First-principles data

| formula | symmetry | case | theory | remark | result | lab value |
|---|---|---|---|---|---|---|
| ZrSi5C3Ge3 | P3m1 | - | GGA-PBE | - | theoretical density 4.021 g/cc; ⟨dNN⟩ 2.082 Å; unit-cell edge length a 3.547 Å; c-axis length 18.40 Å; average nearest-neighbor distance at the 3-coordinate Zr site 2.164 Å | - |
| chalcopyrite GaCuSe2 | I-42d | +0.5% uniaxial deformation along [110] | MACE-MPA-0 (machine-learned potential) | - | volume per atom 22.7 Å3/atom | unstrained GaCuSe2 (I-42d): volume = 21.76 Å³/atom (293 K, diffraction) |
| WVTaN3 | Amm2 | - | optB86b-vdW | doubtful: it includes the strain energy of another functional's geometry | ΔHf -1.02 eV atom⁻¹ | - |
| MgAl2 | Fd-3m | +1.5% biaxial strain in the (001) plane, other dimensions held | GGA-PBE | - | average DOS within approximately ±0.2 eV of the Fermi level 0.356 states/eV per atom; E_strain 3.447 meV atom⁻¹; mean in-plane stress σ∥ (positive = tensile) 1.911 GPa | - |
| SnAsGe2 | Pmm2 | at 2 GPa | PET-OMAD-S (machine-learned potential) | - | volume per atom 20.3 Å3/atom | - |
| MoN | P63/mmc | cell parameters taken from NbN | PET-MAD-S 1.6 (machine-learned potential) | - | lowest zone-center optical phonon frequency (negative if imaginary) 138.7 cm⁻¹ | - |
| NiCoTiSi6 | P3m1 | at 2.5 GPa | GGA-PBE | - | theoretical band-gap energy 0.00 eV | - |
| InBN2 | P-6m2 | - | rev-vdW-DF2 | - | ΔHf 1.10 eV atom⁻¹ | - |
| Sb2Se2Te | - | atomically thin sheet | GGA-PBEsol | doubtful | VBM depth below vacuum 5.47 eV | - |
| YCr4Ni3O12 | Im-3 | - | PBE+U | - | largest local spin magnetic moment μ_spin 2.810 Bohr magnetons | - |
| YScAl2As4 | R-3m | - | GGA-PBEsol | - | volume per atom 20.0 Å3/atom | - |
| AlScN2 | P-6m2 | [1-100], [0001] shear strain component = +3% | B3LYP | - | theoretical band-gap energy 3.51 eV | - |